First-principles data

[PBE] AlB2-type MgB2: average DOS within approximately ±0.2 eV of the Fermi level = 0.233 states/eV per atom, Fermi-surface average of v_F = 8.344 10⁵ m/s
[PBEsol] CuBeS2 [P-4m2]: average DOS within approximately ±0.2 eV of the Fermi level = 0.537 states/eV per atom, Fermi-surface average of v_F = 3.089 10⁵ m/s, arithmetic mean of the Voigt and Reuss shear moduli = 35.76 GPa, Young's modulus (Voigt–Reuss–Hill average) = 95.23 GPa, elastic modulus C11 = 136.3 GPa, elastic modulus C12 = 56.01 GPa
[PW91] InPd2Au [P3m1]: average DOS within approximately ±0.2 eV of the Fermi level = 0.514 states/eV per atom, Fermi-surface average of v_F = 5.441 10⁵ m/s
[PBEsol] Cr3Si [Pm-3n]: average DOS within approximately ±0.2 eV of the Fermi level = 0.685 states/eV per atom, arithmetic mean of the Voigt and Reuss shear moduli = 167.8 GPa, Young's modulus (Voigt–Reuss–Hill average) = 416.6 GPa, elastic modulus C11 = 522.4 GPa, elastic modulus C12 = 142.0 GPa, elastic modulus C44 = 154.3 GPa [experimental value: shear modulus = 137 GPa, Young's modulus = 342 GPa (single crystal, Voigt-Reuss mean of ultrasonic elastic constants), C11 = 416 GPa, C12 = 98.7 GPa, C44 = 128.7 GPa (single crystal, ultrasonic wave speeds)]
[LDA] δ′-Al3Li: average DOS within approximately ±0.2 eV of the Fermi level = 0.319 states/eV per atom, Fermi-surface average of v_F = 11.54 10⁵ m/s, direction-averaged Drude plasma frequency = 8.736 eV, product of resistivity and electron mean free path, averaged over directions = 7.975 10⁻¹⁶ Ω m²
[PBE] B2 PdMg: average DOS within approximately ±0.2 eV of the Fermi level = 0.448 states/eV per atom, Fermi-surface average of v_F = 7.878 10⁵ m/s, direction-averaged Drude plasma frequency = 7.630 eV, product of resistivity and electron mean free path, averaged over directions = 7.999 10⁻¹⁶ Ω m²
[rVV10] ZrS [P4/nmm]: average DOS within approximately ±0.2 eV of the Fermi level = 0.710 states/eV per atom, Fermi-surface average of v_F = 4.337 10⁵ m/s
[PBE] HfGeN2 [P-6m2] (remark: doubtful): average DOS within approximately ±0.2 eV of the Fermi level = 0.213 states/eV per atom, Fermi-surface average of v_F = 2.211 10⁵ m/s